DFT results

When tetragonal In5Fe2Zr in I4/mmm is calculated with rMS-RPBEl, the D(E) averaged from about 0.2 eV below to about 0.2 eV above EF is 0.611 states/eV per atom, the spin polarisation in the vicinity of the Fermi level is -59.52 % and the highest spin moment of any atom is 2.516 μ_B.
When C17H22B10 in P-1 is calculated with HSE06+D3, the distance from B to its farthest first-shell neighbor is 1.186 Å.
We ran DFT-PBEsol on trigonal PdCoSrO6 in P312 and found that its volume is 12.9 A^3/atom.
We ran EV93 on tetragonal AlIr2Mn in P4/mmm and found that its magnetic moment is 1.00 μB/atom.
When kesterite-type ZnCu2GeTe4 is calculated with DFT-PBEsol, the volume is 26.7 A^3/atom.
We ran LAK on cubic perovskite lanthanum ferrite (remark: doubtful: it includes the strain energy of another functional's geometry) and found that its formation enthalpy is -2.78 eV/atom. Measurements on LaFeO3 (Pnma) find a formation enthalpy of -1351 kJ/mol (compiled experimental thermochemistry).
When tetragonal Al3Co4Ti in P4/mmm (-2.4% biaxial strain parallel to (110)) is calculated with DFT-r2SCAN, the relative change in the (110) interplanar spacing is 1.668 %.
We ran DFT-r2SCAN on trigonal Nb5Ta4 in P-3m1 and found that its D(E) averaged from about 0.2 eV below to about 0.2 eV above EF is 1.325 states/eV per atom.
When trigonal Sn3Si4C5 in P3m1 is calculated with DFT-PBEsol, the D(E) averaged from about 0.4 eV below to about 0.4 eV above EF is 0.244 states/eV per atom.
We ran DFT-PBEsol on monoclinic Al2InYN4 in C2/m and found that its average electron effective mass is 0.49 m_e.
We ran DFT-r2SCAN on AlB2-type chromium diboride in P6/mmm (remark: doubtful) and found that its volume is 7.9 A^3/atom. When CrB2 (P6/mmm) is measured, the volume is 7.82 Å³/atom (diffraction).
We ran LMBJ on MnGe3SSe3 in Cm (remark: not the ground state; doubtful) and found that its average electron effective mass is 0.22 m_e.
When monoclinic MgAu3Mn in P21/m is calculated with DFT-HSE06, the formation enthalpy is -0.43 eV/atom.
We ran DFT (LDA) on C40 niobium disilicide in P6422 and found that its volume is 14.3 A^3/atom. Measurements on NbSi2 (P6422) find a volume of 14.60 Å³/atom (diffraction).
When hexagonal MoMgN2 in P63/mmc is calculated with PET-OMAD-S (machine-learned potential), the volume is 9.6 A^3/atom. Experiment gives it a volume of 9.68 Å³/atom (298 K, diffraction).
We ran DFT-r2SCAN on B19 AuTi martensite (ε_[010] = -0.75%, uniaxial) and found that its magnetic moment is 0.57 μB/atom.
We ran PBE0@PBE on tetragonal K3SeO4F in I4/mcm (shear strain of +2.25% between the [100] and [001] directions) and found that its computed E_gap is 6.94 eV.
When UMn2 in Fd-3m is calculated with DFT-r2SCAN (remark: doubtful), the formation enthalpy is 0.03 eV/atom.
We ran DFT-PBEsol on orthorhombic Bi2InZr2Hf4 in Amm2 and found that its Debye temperature derived from elastic moduli is 230.6 K.
When hexagonal barium sulfide in P63/mmc (shear strain of +6.75% between the [0001] and [11-20] directions) is calculated with PBEsol+SOC, the computed E_gap is 1.80 eV. Experimentally, unstrained BaS (Fm-3m) has a band gap of 4.0 eV.
We ran rMS-RPBEl on tetragonal Al3Pt2Nb in P4/mmm and found that its D(E) averaged from about 0.2 eV below to about 0.2 eV above EF is 0.420 states/eV per atom.
We ran DFT-HSE06 on trigonal Ga2B2As3Sb in P3m1 and found that its bulk modulus is 83 GPa.
We ran HISS on monoclinic C4H12Br4CuN2 in C2/c (under 6 GPa) and found that its highest spin moment of any atom is 0.576 μ_B.
When rhombohedral Al5In3P6As2 in R3m is calculated with GFN1-xTB (tight binding), the volume is 23.3 A^3/atom.
We ran OFR2 on W6AgSe8 in R-3 and found that its D(E) averaged from about 0.4 eV below to about 0.4 eV above EF is 0.553 states/eV per atom.
We ran DFT-r2SCAN on tetragonal Ga3Rh2Fe in P4/mmm and found that its single-crystal elastic constant C33 is 338.8 GPa, its single-crystal elastic constant C44 is 103.8 GPa, its Voigt-Reuss-Hill Poisson ratio ν_VRH is 0.296, its longitudinal wave speed cL in a polycrystal is 5.836 km s⁻¹, its vt (polycrystal) is 3.141 km s⁻¹ and its Debye temperature derived from elastic moduli is 445.7 K.
We ran PBEsol+DMFT on tetragonal Ga2CuIr2CrTi2 in P-4m2 (P-4m2-ordered, unlike-pair fraction 67%) and found that its largest lasting magnetic moment of any d shell in the paramagnetic regime is 0.583 μ_B, its largest instantaneous d-electron local moment is 2.001 μ_B and its quasi-particle mass in units of the bare band mass is 1.338.
When 27H-silicon carbide (+0.5% biaxial strain parallel to (0001)) is calculated with DFT-HSE06, the relative change in the (0001) interplanar spacing is -0.101 %.
When PAt3 in R-3 (+1.5% biaxial strain in the (0001) plane, other dimensions held) is calculated with r2SCAN+D3(BJ), the computed E_gap is 1.77 eV.
We ran mBEEF on cubic RhLuNaSb in P-43m and found that its D(E) averaged from about 0.4 eV below to about 0.4 eV above EF is 0.344 states/eV per atom.
When monoclinic ZrSrSbPO8 in Cm is calculated with WC (remark: doubtful), the directionally averaged hole effective mass (harmonic mean) is 4.141 m_e.
We ran BEEF-vdW on rhombohedral SnCr2NiO6 in R3 (remark: doubtful) and found that its directionally averaged hole effective mass (harmonic mean) is 3.290 m_e.